Simulation summary

Cs2Au2Br3Cl3 in Fmm2 by DFT (PBE) => lattice constant a 11.04 Å, lattice constant b 11.69 Å, lattice constant c 10.91 Å, density 4.744 g/cm³, mean distance to the nearest neighbour 2.708 Å, shortest distance between two atoms 2.344 Å
cubic AlN in F4̄3m, aluminum-site iron, 1 in 27 by DFT (r2SCAN) => lattice constant a 4.373 Å, mean distance from the doped site to its 4 nearest neighbours 1.955 Å, change in volume per atom 0.423 %
In₂AlSb₃ in Cm by DFT (PBEsol) => lattice constant a 15.00 Å, lattice constant b 4.531 Å, lattice constant c 12.78 Å, β of the conventional cell 115.2 °
ordered InSe₀.₅S₀.₅ in R3m by PBE+D3(BJ) => lattice constant a 3.953 Å, lattice constant c 24.45 Å
ordered Ga₀.₆Al₀.₄As in R3m by DFT (PBE) => lattice constant a 4.071 Å, lattice constant c 49.81 Å, density 4.445 g/cm³, mean distance to the nearest neighbour 2.489 Å, shortest distance between two atoms 2.484 Å
2H-BaMnO3 in P63/mmc by DFT (PBE) (remark: not the ground state) => lattice constant a 5.759 Å, lattice constant c 4.926 Å, density 5.640 g/cm³, mean distance to the nearest neighbour 2.114 Å, shortest distance between two atoms 1.920 Å; vs measured: a = 5.7, c = 4.816 Å (295 K, powder X-ray diffraction); BaMnO3 (β, hexagonal, P63/mmc): density = 6.11 g/cm³ (X-ray density)
MnFeCo₃Ni₃ in R3̄m by DFT (PBEsol) => lattice constant a 4.927 Å, lattice constant c 12.18 Å
BaTe₂O₆ in P2₁/m, barium-site lanthanum, 1 in 4 by DFT (r2SCAN) => lattice constant a 5.587 Å, lattice constant b 7.412 Å, lattice constant c 6.902 Å, mean distance from the doped site to its 10 nearest neighbours 2.824 Å, change in volume per atom -1.221 %
SiO₂ in P1 by DFT (PBEsol) => lattice constant a 4.930 Å, lattice constant b 7.099 Å, lattice constant c 7.109 Å, density 1.936 g/cm³, mean distance to the nearest neighbour 1.620 Å, mean distance from Si to its 4 nearest neighbours 1.625 Å; vs measured: density = 2.281 g/cm³ (α-tridymite, triclinic (pseudo-orthorhombic))
KLaTi2O6 in P4/mmm, Sb substituting for Ti, 12.5% Sb by DFT (PBEsol) => lattice constant a 3.910 Å, lattice constant c 7.821 Å, mean distance from the doped site to its 6 nearest neighbours 1.967 Å, change in volume per atom 1.458 %
sinoite (Si₂N₂O), silicon-site gallium, 1 in 12 by DFT (PBE) => lattice constant a 9.050 Å, lattice constant b 5.578 Å, lattice constant c 4.944 Å, mean distance from the doped site to its 4 nearest neighbours 1.886 Å, change in volume per atom 2.500 %
GeSi₂N₄ in Cc by DFT (PBE) => lattice constant a 6.580 Å, lattice constant b 9.398 Å, lattice constant c 5.724 Å
MnCoTe in F-43m, Ni substituting for Co, 1 in 8 by DFT (PBEsol) => lattice constant a 5.786 Å, mean distance from the doped site to its 8 nearest neighbours 2.529 Å, change in volume per atom 0.881 %
HgTiN2 in P3m1, Si substituting for N (4-fold site), 1 in 18 by DFT (PBE) => lattice constant a 3.507 Å, lattice constant c 5.750 Å, mean distance from the doped site to its 4 nearest neighbours 2.500 Å, change in volume per atom 4.187 %
HfZr3C3N in R3m by DFT (PBEsol) => lattice constant a 3.276 Å, lattice constant c 32.06 Å
LaHg₂ in P6/mmm, under -3% of biaxial strain in the (0001) plane by DFT (PBE) => lattice constant a 4.933 Å, lattice constant c 3.782 Å; vs measured: unstrained LaHg2 (C32, P6/mmm): a = 4.956, c = 3.637 Å
HfZr₅N₆ in C2/m, nitrogen-site carbon (next to 6 Zr), 8.33% C by DFT (r2SCAN) => lattice constant a 16.85 Å, lattice constant b 3.242 Å, lattice constant c 5.623 Å, mean distance from the doped site to its 6 nearest neighbours 2.275 Å, change in volume per atom 0.739 %
Ga2AlNAs2 in Pm by DFT (r2SCAN) => lattice constant a 6.471 Å, lattice constant b 3.712 Å, lattice constant c 9.086 Å
ordered Cd₀.₅Zn₀.₅Se₀.₅Te₀.₅ in R3m, cadmium-site indium, 1 in 7 by DFT (PBEsol) => lattice constant a 4.324 Å, lattice constant c 21.12 Å, mean distance from the doped site to its 4 nearest neighbours 2.762 Å, change in volume per atom 1.415 %
ZnIn2S4 in I41/amd, Cu substituting for Zn, 1 in 4 by DFT (PBEsol) => lattice constant a 7.443 Å, lattice constant c 10.60 Å, mean distance from the doped site to its 4 nearest neighbours 2.303 Å, change in volume per atom -0.942 %
ordered ZnSn₀.₅Si₀.₅N₂ in Pc, zinc-site aluminum (site 1 of 2), 25% Al by DFT (r2SCAN) => lattice constant a 5.250 Å, lattice constant b 5.533 Å, lattice constant c 8.376 Å, mean distance from the doped site to its 4 nearest neighbours 1.891 Å, change in volume per atom 0.463 %
CoFe, (110)-oriented slab, about 8 Å thick by DFT (PBE) => lattice constant a 2.845 Å, lattice constant b 4.024 Å, mean distance to the nearest neighbour 2.417 Å, height between the outermost atoms 6.080 Å
Ni₃Cd₂Sn₂ in C2/m, tin-site indium, 25% In by DFT (PBE) => lattice constant a 12.14 Å, lattice constant b 4.263 Å, lattice constant c 5.150 Å, mean distance from the doped site to its 5 nearest neighbours 2.704 Å, change in volume per atom -0.041 %
Al2Se2ClBr in Pmm2, O substituting for Br, under -1.2% of biaxial strain in the (001) plane (on the ordered crystal's own axes), 1 in 4 by PBE+D3(BJ) => lattice constant a 3.487 Å, lattice constant b 5.110 Å, lattice constant c 7.474 Å, mean distance from the doped site to its 2 nearest neighbours 1.749 Å, change in volume per atom -0.327 %
CsCl-type NiAl by DFT (PBE) => lattice constant a 2.894 Å, density 5.871 g/cm³, mean distance to the nearest neighbour 2.506 Å, shortest distance between two atoms 2.506 Å; vs measured: a = 2.88 Å (B2, kappa-iii precipitate in cast nickel-aluminium bronze), density = 5.86 g/cm³
beta-Si3N4 in P63/m, O substituting for N (site 2 of 2), 4.17% O by DFT (PBEsol) => lattice constant a 7.637 Å, lattice constant c 2.921 Å, mean distance from the doped site to its 3 nearest neighbours 1.805 Å, change in volume per atom 0.559 %
Co in Fm3̄m by DFT (PBE) => lattice constant a 3.526 Å, density 8.926 g/cm³, mean distance to the nearest neighbour 2.494 Å, mean distance from Co to its 12 nearest neighbours 2.494 Å; vs measured: a = 3.55 Å (β, fcc), density = 8.8 g/cm³ (fcc, 298 K)
ordered Zr₀.₂₅Ti₀.₇₅O₂ in P2 by DFT (PBEsol) => lattice constant a 4.660 Å, lattice constant b 5.539 Å, lattice constant c 4.959 Å
LiFe₂ZnAs₂ in P4mm, lithium-site nickel, 1 in 4 by DFT (PBE) => lattice constant a 3.857 Å, lattice constant c 5.685 Å, mean distance from the doped site to its 9 nearest neighbours 2.671 Å, change in volume per atom -1.845 %
YScTa₂O₈ in P2 by DFT (PBE) => lattice constant a 4.981 Å, lattice constant b 5.777 Å, lattice constant c 5.235 Å
LaIrSi₃ in I4mm by DFT (PBEsol) => lattice constant a 4.256 Å, lattice constant c 9.817 Å; vs measured: a = 4.278, c = 9.83 Å (diffraction)
K₂Hg₂BiSb in P6̄m2 by DFT (PBEsol) => lattice constant a 4.885 Å, lattice constant c 10.18 Å